DFT results

Q: What does PBE+U give for EuAg5In [Pnma]?
A: The largest atomic spin magnetic moment is 6.740 Bohr magnetons.

Task: estimate the PBE result for HfVO4 [P-4m2] (at 20 GPa).
Answer: largest atomic spin magnetic moment 1.042 Bohr magnetons

Experiment gives BiFeO3 (R3c) an ordered moment of 3.9 μB (for Fe, give or take 0.2, including the spin that spreads onto neighbouring oxygen, at 5 K, by inelastic neutron scattering, on a single crystal).
Q: What does PBEsol give for rhombohedral BiFeO3 [R3c] (+2.4% biaxial strain in the (0001) plane)?
A: The largest atomic spin magnetic moment is 3.488 Bohr magnetons, the strain energy per atom is 13.06 meV per atom and the mean in-plane stress (negative in compression) is 7.047 GPa.

Task: estimate the r2SCAN result for orthorhombic Mn2Bi2Rh2O9 [No. 55].
Answer: largest atomic spin magnetic moment 4.080 Bohr magnetons

In experiments on BaMnF4 (Cmc21), the ordered moment is 4.8 μB (for Mn, neutron diffraction).
Q: What does r2SCAN give for orthorhombic BaMnF4 [No. 36]?
A: The largest atomic spin magnetic moment is 4.600 Bohr magnetons.

Task: estimate the r2SCAN result for monoclinic Cs2FeGaS4 [No. 5] (biaxially strained by -3% in the (001) plane).
Answer: largest atomic spin magnetic moment 3.618 Bohr magnetons

Q: What does PBE+U give for hexagonal Gd3Co11Si4 [No. 191]?
A: The largest atomic spin magnetic moment is 7.030 Bohr magnetons.

Q: What does PBE+U give for Sr3ZnV2O9 [P-3m1]?
A: The largest atomic spin magnetic moment is 0.000 Bohr magnetons.

Measurements on unstrained MnS (α, Fm-3m) find an ordered moment of 5 μB (for Mn, low temperature, neutron diffraction).
Q: What does PBEsol give for orthorhombic MnS [No. 36] (uniaxially strained by +0.5% along [001])?
A: The largest atomic spin magnetic moment is 3.877 Bohr magnetons, the strain energy per atom is 0.086 meV per atom and the applied uniaxial stress (σ > 0 for tension) is 0.294 GPa.

Task: estimate the r2SCAN result for monoclinic Ag4MnVO6 [No. 15].
Answer: largest atomic spin magnetic moment 3.720 Bohr magnetons

Task: estimate the rev-vdW-DF2 result for monoclinic FeOCl [No. 13] (uniaxially strained by +1% along [100]).
Answer: largest atomic spin magnetic moment 3.551 Bohr magnetons, strain energy per atom 0.465 meV per atom and applied uniaxial stress (σ > 0 for tension) 0.995 GPa

Task: estimate the PBEsol result for a 2D form of CdCoBr4.
Answer: largest atomic spin magnetic moment 2.401 Bohr magnetons

Task: estimate the r2SCAN result for orthorhombic Na2YMnF7 [No. 74].
Answer: largest atomic spin magnetic moment 4.600 Bohr magnetons

Q: What does r2SCAN give for hexagonal SrVGe3O9 [No. 188]?
A: The largest atomic spin magnetic moment is 0.990 Bohr magnetons.

Q: What does HSE03 give for monoclinic TiFeTe4 [No. 10]?
A: The largest atomic spin magnetic moment is 3.030 Bohr magnetons.

Task: estimate the PBE result for tetragonal CaMnF4 [No. 140] (biaxially strained by -1.2% in the (001) plane).
Answer: largest atomic spin magnetic moment 4.157 Bohr magnetons, strain energy per atom 1.681 meV per atom and mean in-plane stress (negative in compression) -1.702 GPa